Calculated properties

| crystal | symmetry | case | method | lattice thermal conductivity along the most conductive direction at room temperature from the Boltzmann transport equation with PBEsol [W/(m K)] | orientation-averaged κ_ph at room temperature with all elements monoisotopic, from PBEsol Boltzmann transport [W/(m K)] | four-phonon scattering fraction for heat-carrying phonons at room temperature (BTE, PBEsol) [%] | MFP above which phonons contribute half of κ_L at room temperature from the Boltzmann transport equation with PBEsol [nm] | a-axis lattice thermal conductivity at room temperature (BTE, PBEsol) [W/(m K)] | PBEsol phonon thermal conductivity in the b direction at room temperature from Boltzmann transport theory [W/(m K)] | experiment |
|---|---|---|---|---|---|---|---|---|---|---|
| ordered In0.125Al0.875Sb | F-43m | temperature: 300 | DFT-PBEsol | 20.49 | 20.73 | 17.2 | 413.0 | 20.49 | 20.49 | - |
| tetraindium triselenide | Pnnm | temperature: 300 | DFT-PBEsol | 0.94 | 0.64 | 18.0 | 14.7 | 0.52 | 0.45 | thermal conductivity 0.84 W/(m K) (polycrystal, 323 K, less the electrons' part, laser flash) |